First-principles data

According to DFT-PBEsol, Sr4ZnAl [P4/mmm] (remark: doubtful) has a D(E) averaged from about 0.2 eV below to about 0.2 eV above E_F of 0.718 states/eV per atom.

According to MS2, cubic YScPtPd [No. 216] has a D(E) averaged from about 0.2 eV below to about 0.2 eV above E_F of 0.573 states/eV per atom and an average v_F of 6.423 10⁵ m/s.

At the DFT-PBEsol level, tetragonal PdInAgCu [No. 99] (on the lattice of PdAuAgCu) shows a D(E) averaged from about 0.2 eV below to about 0.2 eV above E_F of 0.361 states/eV per atom, a Drude plasma energy ħω_p averaged over directions of 7.151 eV, a Drude plasma frequency for light polarized in the basal plane of 7.257 eV, a ħω_p,c of 6.935 eV, a directionally averaged resistivity–mean free path product of 8.978 10⁻¹⁶ Ω m² and an ab-plane ρ × λ of 8.493 10⁻¹⁶ Ω m².

According to TPSS, YTi2Al4 [I4/mmm] has a D(E) averaged from about 0.2 eV below to about 0.2 eV above E_F of 1.007 states/eV per atom.

According to r²SCAN+rVV10, tetragonal YPd6Ga [No. 123] has a D(E) averaged from about 0.2 eV below to about 0.2 eV above E_F of 0.641 states/eV per atom.

At the hybrid DFT (HSE06) level, YNiP2 [I-4m2] shows a D(E) averaged from about 0.2 eV below to about 0.2 eV above E_F of 0.247 states/eV per atom, an average v_F of 7.712 10⁵ m/s, an arithmetic mean of the Voigt and Reuss shear moduli of 86.53 GPa, a Hill Young's modulus E_H of 211.9 GPa, a stiffness matrix element C11 of 224.4 GPa and a stiffness matrix element C12 of 82.94 GPa.

According to HSEsol, tetragonal Ta5Fe [No. 123] (+2.4% biaxial strain in the (100) plane) has a D(E) averaged from about 0.2 eV below to about 0.2 eV above E_F of 0.761 states/eV per atom, an electron spin polarization in an energy window around E_F of 14.87 %, a largest local spin magnetic moment μ_spin of 2.444 Bohr magnetons, a strain energy E_s of 15.53 meV per atom and an average in-plane stress (σ_xx + σ_yy)/2 (tensile > 0) of 5.459 GPa.

According to r²SCAN-L, CaHfNbIr2 [I-4m2] (on the lattice of CaTiNbIr2) has a D(E) averaged from about 0.2 eV below to about 0.2 eV above E_F of 0.547 states/eV per atom.

At the PBEsol+D3(BJ)-ATM level, L10 VPt shows a D(E) averaged from about 0.2 eV below to about 0.2 eV above E_F of 0.656 states/eV per atom and an average v_F of 4.787 10⁵ m/s.

At the hybrid DFT (HSE06) level, IrAg5 [Cmmm] shows a D(E) averaged from about 0.2 eV below to about 0.2 eV above E_F of 0.300 states/eV per atom.

According to r²SCAN+SOC, trigonal Au2GeSTe2 [No. 156] (on the lattice of In2GeSTe2) (remark: doubtful: a control may not isolate what it is meant to, or may not be quite as described) has a D(E) averaged from about 0.2 eV below to about 0.2 eV above E_F of 0.516 states/eV per atom.

According to N12, rhombohedral Pb3Te4 [No. 166] has a D(E) averaged from about 0.2 eV below to about 0.2 eV above E_F of 0.697 states/eV per atom.

According to v2-sregTM, CaIrCuZn [R3m] has a D(E) averaged from about 0.2 eV below to about 0.2 eV above E_F of 0.431 states/eV per atom and an average v_F of 5.238 10⁵ m/s.

According to HISS+SOC, tetragonal Y3Cd2Ag [No. 123] has a D(E) averaged from about 0.2 eV below to about 0.2 eV above E_F of 0.562 states/eV per atom.

At the LDA (VWN) level, hexagonal InAuO2 [No. 194] shows a D(E) averaged from about 0.2 eV below to about 0.2 eV above E_F of 0.167 states/eV per atom.

At the DFT (r2SCAN) level, rhombohedral Mo2TaVC4 [No. 166] shows a D(E) averaged from about 0.2 eV below to about 0.2 eV above E_F of 0.528 states/eV per atom.

According to HISS, hexagonal MnGe [No. 191] has a D(E) averaged from about 0.2 eV below to about 0.2 eV above E_F of 0.277 states/eV per atom, an electron spin polarization in an energy window around E_F of 7.34 % and a largest local spin magnetic moment μ_spin of 4.284 Bohr magnetons. Experiment gives MnGe (B20 cubic, P213) an ordered moment of 1.83 μB (for Mn, 10 K, neutron powder diffraction).

At the DFT (r2SCAN) level, trigonal TiWCrC3 [No. 156] (on the lattice of TiWTaC3) shows a D(E) averaged from about 0.2 eV below to about 0.2 eV above E_F of 0.285 states/eV per atom, an electron spin polarization in an energy window around E_F of 21.77 % and a largest local spin magnetic moment μ_spin of 2.388 Bohr magnetons.

According to DFT (LDA), Ge4AsP3 [I4mm] has a D(E) averaged from about 0.2 eV below to about 0.2 eV above E_F of 0.220 states/eV per atom.

According to DFT (LDA), trigonal Si4CGe3 [No. 156] has a D(E) averaged from about 0.2 eV below to about 0.2 eV above E_F of 0.142 states/eV per atom.

According to r²SCAN-L, hexagonal W2N [No. 194] has a D(E) averaged from about 0.2 eV below to about 0.2 eV above E_F of 0.620 states/eV per atom.

At the DFT (r2SCAN) level, tetragonal MnGaGe [No. 129] (-3.6% biaxial strain in the (100) plane) shows a D(E) averaged from about 0.2 eV below to about 0.2 eV above E_F of 0.474 states/eV per atom, an electron spin polarization in an energy window around E_F of -10.04 %, a largest local spin magnetic moment μ_spin of 3.024 Bohr magnetons, a strain energy E_s of 21.76 meV per atom and an average in-plane stress (σ_xx + σ_yy)/2 (tensile > 0) of -6.858 GPa. In experiments on unstrained MnGaGe (Cu2Sb type, P4/nmm), the ordered moment is 1.66 μB (for Mn, M(I) site).

At the DFT-PBEsol level, D1a WNi4 (+2.4% uniaxial strain along [110]) shows a D(E) averaged from about 0.2 eV below to about 0.2 eV above E_F of 0.904 states/eV per atom, a strain energy E_s of 4.740 meV per atom and a σ (uniaxial, tension positive) of 5.713 GPa.

According to hybrid DFT (HSE06), tetragonal Ti4CoAg [No. 123] has a D(E) averaged from about 0.2 eV below to about 0.2 eV above E_F of 0.467 states/eV per atom, an electron spin polarization in an energy window around E_F of 13.68 % and a largest local spin magnetic moment μ_spin of 1.581 Bohr magnetons.